First-principles data

Formula, Space group, Method, Remark, Enthalpy of formation [eV atom⁻¹], observed
HgLi₂SiSe₃Te, "Cm, monoclinic", DFT-PBEsol, -, -0.6, -
SbB3As4, P-4m2, DFT-PBEsol, -, 0.1, -
ordered MoSn₁.₅Ge₀.₅, "Fmm2, orthorhombic", hybrid DFT (HSE06), -, 0.0, -
FeNi2ZnN, P4/mmm, DFT (r2SCAN), -, -0.1, -
ordered Sn₀.₂₅Ge₀.₂₅Si₀.₅O₂, "C2/m, monoclinic", DFT (r2SCAN), -, -2.3, -
SnPt₂ZrCa, "I4̄m2, tetragonal", PET-OMat-S (machine-learned potential), -, -0.8, -
GaScO₃, "R32, rhombohedral", DFT-PBEsol, -, -2.7, -
Al₂GaN₂As, "P2₁, monoclinic", DFT (r2SCAN), -, -0.9, -
PbCu₂STeSe, "P2₁, monoclinic", r²SCAN+SOC, doubtful: it includes the strain energy of another functional's geometry, -0.2, -
SrSnZnSb2, Cmc21, vdW-DF3-opt2, -, -0.4, -
Al₄Ga₃ZnSr₂, "P4̄m2, tetragonal", DFT (r2SCAN), -, -0.4, -
InIr₂Sr₂Si, "P4mm, tetragonal", DFT (r2SCAN), -, -0.6, -
Ti3TaSi2, Cmmm, DFT-PBEsol, -, -0.6, -
In₄As₃Bi, "P4̄3m, cubic", PET-OMAD-S (machine-learned potential), -, -0.1, -
Y4Hf3ZrBi4, C2/m, DFT (r2SCAN), -, -0.6, -
In₂Cd₃Zn₂S₈, "F222, orthorhombic", r²SCAN+D3(BJ)-ATM, doubtful: it includes the strain energy of another functional's geometry, -0.9, -
LiNO3, R-3c, vdW-DF2, -, -1.0, formation enthalpy -482.2 kJ/mol (298 K)
Zn₄Mg₃Se₇, "R3, rhombohedral", DFT-PBEsol, -, -0.9, -
Y₄CSeS₂, "P2/m, monoclinic", DFT (r2SCAN), -, -1.9, -
ordered Ba₀.₁₂₅Sr₀.₈₇₅Si₂, "Pm, monoclinic", rev-vdW-DF2, doubtful: it includes the strain energy of another functional's geometry, -0.3, -
InSr₃, "P4/mmm, tetragonal", PET-OMAD-S (machine-learned potential), -, -0.2, -
Sn₂Au, "R3̄m, rhombohedral", LDA+SOC, -, -0.2, Sn2Au (Pbca): formation enthalpy -42.5 kJ/mol (by solution calorimetry)
Zn6S5O, Pm, SOGGA, -, -0.8, -
MgCdHg2Te4, P3m1, DFT-PBEsol, -, -0.4, -
ZrCdGeO₅, "C2/c, monoclinic", DFT (LDA), doubtful: it includes the strain energy of another functional's geometry, -2.4, -
AlCuRu₂, "P4mm, tetragonal", MS-B86bl, -, -0.2, -
InSiP, "R3m, rhombohedral", WC, doubtful: it includes the strain energy of another functional's geometry, -0.1, -
CuSrSi₃, "I4mm, tetragonal", DFT (r2SCAN), -, -0.3, -
BaSrCu2, P4/mmm, DFT (LDA), -, 0.2, -
ordered CaS₀.₂₅Se₀.₇₅, "P4/mmm, tetragonal", DFT (LDA), -, -2.3, -
ZnLiNaO₂, "P3m1, trigonal", SCAN+rVV10, -, -1.8, -
Pt₄Sb, "I4/m, tetragonal", hybrid DFT (HSE06), -, -0.2, -